DFT results

CsNa2Bi in Pmmn, #59, at 1.5 GPa
functional: HSE06 hybrid DFT
volume: 32.1 Å³/atom

LiZn2AlO4 in I-42m
functional: HSE06 hybrid DFT
calculated smallest direct gap: 4.349 eV

SrCa2Te2Se in C2/m, #12
functional: HSE06 hybrid DFT
calculated band gap: 2.41 eV

Ca3Al2O6 in I4/mmm, at 6 GPa
functional: HSE06 hybrid DFT
volume: 11.0 Å³/atom
measured: Ca3Al2O6 (Pm-3m) at ambient pressure: volume 13.43 Å³/atom (diffraction)

NaSr2InI6 in R3
functional: MACE-MPA-0 (machine-learned potential)
elastic constant C44: 6.90 GPa
highest zone-centre vibration of the computed cell: 123.0 cm⁻¹
Poisson's ratio (Hill average): 0.347
longitudinal speed of sound in a polycrystal: 2.344 km/s
transverse speed of sound in a polycrystal: 1.134 km/s
elastic Debye temperature: 105.4 K

MgZnAl4O8 in R3m, #160
functional: PBEsol+U
calculated band gap: 4.23 eV

Zr3Nb2TiN6 in P3m1, #156
functional: DFT (PBEsol)
elastic constant C33: 582.0 GPa
elastic constant C44: 125.8 GPa
Poisson's ratio (Hill average): 0.264
longitudinal speed of sound in a polycrystal: 8.207 km/s
transverse speed of sound in a polycrystal: 4.648 km/s
elastic Debye temperature: 693.8 K

HfSn3S3Se5 in P3m1, #156
functional: HSE06+D3(BJ)
formation energy: -0.79 eV/atom